At the LDA level, ZrNbO4 [P4/mmm] (uniaxially strained by +1.6% along [001]) shows a density of states within about 0.2 eV of the Fermi energy of 0.755 states/eV per atom, an energy difference ΔE with respect to the unstrained lattice of 3.647 meV per atom and a uniaxial stress (+ tensile, − compressive) of 7.091 GPa.

At the r2SCAN+SOC level, Ge2BiSb3Te8 [Pm] (remark: doubtful: the gap is so narrow that the bands may be crossed or inverted) shows a calculated band gap of 0.11 eV.

According to PBEsol, Pb2LaNbO6 [Pmm2] has a V/N of 17.2 A^3/atom.

At the r2SCAN level, K2NiAs2O7 [P21212] shows a largest local spin magnetic moment μ_spin of 1.690 μ_B.

At the PBE level, zinc-blende AlP (uniaxially strained by +1.2% along [110]) (remark: doubtful: the result may have an error that comes from the set-up or the analysis) shows an electron effective mass of 0.34 m_e.

At the PBEsol level, InGaAl2P4 [P3m1] (P3m1 order with 40% unlike pairs) shows a unit cell dimension a of 3.922 Å, a unit-cell edge length c of 12.93 Å, a ρ of 3.494 g cm⁻³ and a mean nearest-neighbour (NN) spacing of 2.385 Å.

At the PBEsol level, Na2ZnSnO4 [C222_1] shows a calculated smallest direct gap of 1.700 eV.

According to PBE+D3(BJ), Bi2Se3 [Pnma] (biaxially strained by -1.5% in the (010) plane) has a d_max from Bi to its first coordination shell of 3.361 Å and a (010) out-of-plane strain of 1.138 %.

At the LDA level, Pt2S2SeTe [C2/m] (remark: doubtful: it includes the strain energy of another functional's geometry) shows a formation enthalpy of -0.39 eV/atom.

At the WC level, HfWCSi [R3m] shows a density of states within about 0.2 eV of the Fermi energy of 0.307 states/eV per atom and an average Fermi velocity of 3.569 10⁵ m/s.

At the PBE level, FePt3Ni2 [Pmmm] shows a formation enthalpy of -0.15 eV/atom.

According to PBEsol, SrBaRhO4 [I4mm] (biaxially strained by -2.4% in the (001) plane) has a (001) out-of-plane strain of 1.469 %.

At the PBEsol level, TiW2MoSi8 [Cmmm] shows a density of states within about 0.4 eV of the Fermi energy of 0.260 states/eV per atom.

At the r2SCAN+rVV10 level, Zr5CuSn3 [P6_3/mcm] (remark: doubtful: it includes the strain energy of another functional's geometry) shows a formation enthalpy of -0.63 eV/atom.

At the LAK level, La3Re2O10 [C2/m] (biaxially strained by -0.75% in the (001) plane) shows a largest local spin magnetic moment μ_spin of 0.352 μ_B.

At the PBE level, Sr2FeVO6 [P4/mmm] (at 16 GPa) shows a total magnetic moment per atom of 0.27 μ_B/atom.

According to PBEsol, MgPbS2 [Pmmn] (+2% uniaxial strain along [100]) has a d_max from S to its first coordination shell of 3.046 Å and an average lateral strain of -0.558 %.

At the r2SCAN+rVV10 level, rock-salt HgTe [Fm-3m] shows a density of states within about 0.2 eV of the Fermi energy of 0.559 states/eV per atom and an average Fermi velocity of 7.975 10⁵ m/s.

According to PBE, ordered NbAs0.5P0.5 [Pc] has a unit cell dimension a of 4.823 Å, a b lattice parameter of 4.823 Å, a unit-cell edge length c of 6.272 Å, a ρ of 7.192 g cm⁻³, a mean nearest-neighbour (NN) spacing of 2.568 Å and a ∠(a, c) of the conventional cell of 112.6 degrees.

At the r2SCAN+D3(BJ) level, Hg3SO6 [P3_121] (biaxially strained by -1.2% in the (0001) plane) shows a calculated band gap of 1.10 eV.

According to LAK, ordered CeTe0.5S0.5 [P4/mmm] (biaxially strained by +1% in the (100) plane) (remark: doubtful) has a density of states within about 0.2 eV of the Fermi energy of 0.819 states/eV per atom and a near-EF spin polarization of 40.65 %.

According to r2SCAN, Ga5BP6 [Cm] has a V/N of 18.6 A^3/atom.

At the PBE+D3(BJ) level, ordered Ge0.25Si0.75O2 [C2/m] (at 2 GPa) shows a calculated band gap of 3.78 eV.

At the PBEsol level, Cd2Re2O7 [Fd-3m] shows a density of states within about 0.4 eV of the Fermi energy of 0.582 states/eV per atom, a near-EF spin polarization of -4.73 % and a largest local spin magnetic moment μ_spin of 0.189 μ_B.

At the PBEsol level, hexagonal V2N (uniaxially strained by -1% along [11-20]) shows an average lateral strain of 0.288 %.

At the LDA level, WS2 [P6_3/mmc] (biaxially strained by +2.4% in the (0001) plane) shows an energy difference ΔE with respect to the unstrained lattice of 18.26 meV per atom and an average of the two in-plane principal stresses (tension taken as positive) of 6.946 GPa.

According to PBEsol, LiInSe2 [Pna21] (-2% biaxial strain in the (010) plane) (remark: without LO-TO splitting) has a highest phonon wavenumber at q = 0 (without LO–TO splitting) of 365 cm⁻¹.

According to PBEsol, RuMnSe4 [Cmmm] has a total magnetic moment per atom of 0.47 μ_B/atom.

At the PBE level, In3GaAs2Sb2 [R3m] (+1% uniaxial strain along [11-20], other dimensions held) shows an energy difference ΔE with respect to the unstrained lattice of 0.675 meV per atom and a uniaxial stress (+ tensile, − compressive) of 0.744 GPa.

At the PBEsol level, ZnHg2STe2 [P3m1] (on the lattice of CdHg2STe2) shows a bulk modulus K of 34 GPa.

In experiments on AlN (F-43m), the smallest direct gap is 5.93 eV (film, spectroscopic ellipsometry). At the GW (G₀W₀@PBE) level, 3C-AlN shows a calculated smallest direct gap of 5.504 eV.

According to PBEsol, WVSi2 [Pmc2_1] (remark: doubtful: it includes the strain energy of another functional's geometry) has a formation enthalpy of -0.28 eV/atom.